| crystal | space group | case | method | total EPC strength λ | electron mean free path at 300 K [nm] | expt. |
|---|---|---|---|---|---|---|
| L12 Au3Cu | - | - | r²SCAN | 0.231 | 23.44 | - |
| fluorite-type PtGa2 | - | at 6 GPa | r²SCAN | 0.706 | 8.075 | - |
| LaIn3 | #221 | +1.5% uniaxial strain along [110] | PBEsol | 0.481 | 8.162 | unstrained LaIn3 (Pm-3m): electron–phonon coupling constant 0.44 (by McMillan's formula, from Tc and heat capacity) |
| bct In | - | +1% biaxial strain in the (110) plane | r²SCAN | 1.106 | 7.954 | unstrained In (I4/mmm): electron–phonon coupling constant 0.81 (empirical value) |
| CrB-type NiB | - | -0.8% biaxial strain in the (100) plane | PBEsol | 0.204 | 12.68 | - |
| rock-salt HfC | #225 | -0.5% biaxial strain in the (110) plane | PBEsol | 0.176 | 24.64 | - |
| HfIr3 | Pm-3m | - | PBEsol | 0.381 | 9.531 | - |
| beta-brass (CuZn) | - | at 12 GPa | r²SCAN | 0.238 | 23.15 | - |
| rock-salt ScAs | - | at 8 GPa | r²SCAN | 0.099 | 35.66 | - |
| B2 RhAl | - | - | PBEsol | 0.117 | 55.91 | - |
| AuCu3-type YIn3 | - | on the lattice of YSn3 | r²SCAN | 0.593 | 8.219 | - |
| fluorite-type AuIn2 | - | - | r²SCAN | 0.407 | 15.21 | - |